Computed values

Within LDA, BiLiO6Ti2 (space group Pmm2, No. 25) is found to have a calculated band-gap energy of 2.74 eV.
AlTa2W (space group P42/mmc, No. 131) was studied in PET-OMAD-S (machine-learned potential) (remark: doubtful: the cell is unstable against strain in DFT), where its elastic constant C44 equals 68.57 GPa, its ν_VRH equals 0.306, its isotropic aggregate VP equals 4.607 km/s, its vt (polycrystal) equals 2.437 km/s and its ΘD (elastic) equals 319.4 K.
Lu2C3N6 (space group R-3c) (on the lattice of Sc2C3N6) was studied in HSE06, where its calculated minimum direct band gap equals 5.452 eV.
BaLa (space group P-3m1, No. 164) was studied in PET-OMat-S (machine-learned potential), where its softest optical mode frequency at q = 0 (negative if unstable) equals 21.90 cm⁻¹.
Experiment gives BeS (F-43m) a formation enthalpy of -233 kJ/mol (298 K, thermochemical tables). Within rVV10, wurtzite BeS is found to have a formation energy from the elements of -1.21 eV/atom.
AuIn2Pd3 (space group Amm2, No. 38) was studied in MACE-MPA-0 (machine-learned potential) (remark: without LO-TO splitting), where its highest-frequency Γ mode without LO–TO splitting equals 158 cm⁻¹.
Mg2NaP2Rb (space group P4mm, No. 99) was studied in HSE06, where its calculated minimum direct band gap equals 1.959 eV.
Within r2SCAN, LaIrIn5 (space group P4/mmm) is found to have an intrinsic resistivity at 300 K of 15.3 μΩ-cm.
Within PET-OMAD-S (machine-learned potential), BaS2Se4Sr5 (space group C2/m, No. 12) is found to have a vt (polycrystal) of 2.467 km/s and a ΘD (elastic) of 263.6 K.
Within LDA, Zr2InMg (space group P4/mmm) (on the lattice of Zr2InAl) is found to have a density of states N(E) averaged over approximately EF ± 0.2 eV of 0.790 states/eV per atom and a mean carrier speed at the Fermi energy of 3.485 10⁵ m/s.
Ge4SiSn5 (space group Imm2, No. 44) (at 2 GPa) was studied in SG4, where its density of states N(E) averaged over approximately EF ± 0.2 eV equals 0.089 states/eV per atom.
S2SeSr4Te (space group Pmmm, No. 47) was studied in PBEsol, where its softest optical mode frequency at q = 0 (negative if unstable) equals 55.66 cm⁻¹, its mean high-frequency relative permittivity equals 5.367 and its n∞ (orientational average) equals 2.317.
Within r²SCAN+D3(BJ)-ATM, BaP2S8Ti (space group P-3, No. 147) is found to have a me* of 1.82 m0.
Ca2CoPt3 (space group R-3m, No. 166) was studied in r2SCAN (remark: not the ground state), where its formation energy from the elements equals -0.83 eV/atom.
AgKSe (space group P4/nmm, No. 129) (+3.6% shear strain between [001] and [110]) was studied in HSE06, where its average nearest-neighbour interatomic distance equals 2.974 Å, its shortest bond length from Se to its first coordination sphere equals 2.799 Å and its longest Se–neighbour distance in the first coordination sphere equals 2.820 Å.
B4HfY (space group P6/mmm, No. 191) was studied in PET-OMat-S (machine-learned potential), where its bulk modulus equals 196 GPa.
Within PET-OMat-S (machine-learned potential), Pt3Y2Zn (space group R-3m, No. 166) is found to have an elastic constant C44 of 33.24 GPa, a ν_VRH of 0.316, an isotropic aggregate VP of 4.127 km/s, a vt (polycrystal) of 2.140 km/s and a ΘD (elastic) of 268.5 K.
Within PBEsol, HgS4Zn3 (space group P-43m, No. 215) (remark: doubtful) is found to have an isotopically pure lattice thermal conductivity κ_pure at 300 K, averaged over x, y and z of 5.581 W/mK.
In experiments on unstrained CoGeMn (Ni2In type, P63/mmc), the saturation moment per atom is 0.9 μB. Within HSE03, Ni2In-type CoGeMn (+3% uniaxial strain along [11-20]) is found to have a net spin moment of 1.62 μB per atom.
Within PBEsol+D3, InAl3P3As (space group Amm2) is found to have a calculated band-gap energy of 1.22 eV.
Within HSE06+D3, AsClS (space group P21/m, No. 11) is found to have a calculated minimum direct band gap of 1.937 eV.
SSc4 (space group R-3m, No. 166) was studied in r2SCAN (remark: without LO-TO splitting), where its highest-frequency Γ mode without LO–TO splitting equals 341 cm⁻¹.
AlN2Sc (space group P4/mmm, No. 123) (+1.2% biaxial strain in the (001) plane) was studied in HSE06, where its cell volume per atom equals 10.1 A^3/atom.
Al5AsN2P2 (space group Imm2, No. 44) was studied in PBEsol, where its ε(0) equals 12.7.
H4Lu2S2Sr (space group I4/mmm, No. 139) (+1% uniaxial strain along [100], other dimensions held) was studied in r2SCAN, where its softest optical mode frequency at q = 0 (negative if unstable) equals 69.41 cm⁻¹.
Within PBEsol, MgCdZn4Te6 (space group Pmm2) is found to have a bulk modulus of 46 GPa.
Within vdW-DF3-opt1, AgInY2 (space group P4/mmm, No. 123) is found to have an elastic constant C13 of 60.86 GPa, an elastic constant C33 of 100.3 GPa, an elastic constant C44 of 43.25 GPa, a ν_VRH of 0.309, an isotropic aggregate VP of 4.055 km/s and a vt (polycrystal) of 2.131 km/s.
Within GW (G0W0@HSE06), KLa2NbO6 (space group C2/m, No. 12) (+3% biaxial strain in the (010) plane) is found to have a calculated minimum direct band gap of 5.747 eV.
Al2Mo3Ti3 (space group Pmm2, No. 25) was studied in r2SCAN, where its density ρ equals 6.428 g/cc, its average nearest-neighbour interatomic distance equals 2.543 Å, its lattice parameter a equals 5.009 Å, its unit cell dimension b equals 5.051 Å, its c-axis lattice parameter equals 4.956 Å and its average nearest-neighbor distance at the 14-coordinate Ti site equals 2.909 Å.
PtTi2 (space group C2/m, No. 12) was studied in r2SCAN, where its cell volume per atom equals 15.9 A^3/atom.
Within DD-r²SCANH, K2O5Ti2 (space group C2/m, No. 12) is found to have a calculated minimum direct band gap of 6.629 eV.
Within r2SCAN, CoNi2Pt6Zn3 (space group C2/m, No. 12) (on the lattice of Mg3Pt6CoNi2) is found to have a density of states N(E) averaged over approximately EF ± 0.4 eV of 0.561 states/eV per atom, an electron spin polarization in an energy window around EF of -45.53 % and a largest local spin magnetic moment μ_spin of 2.304 μ_B.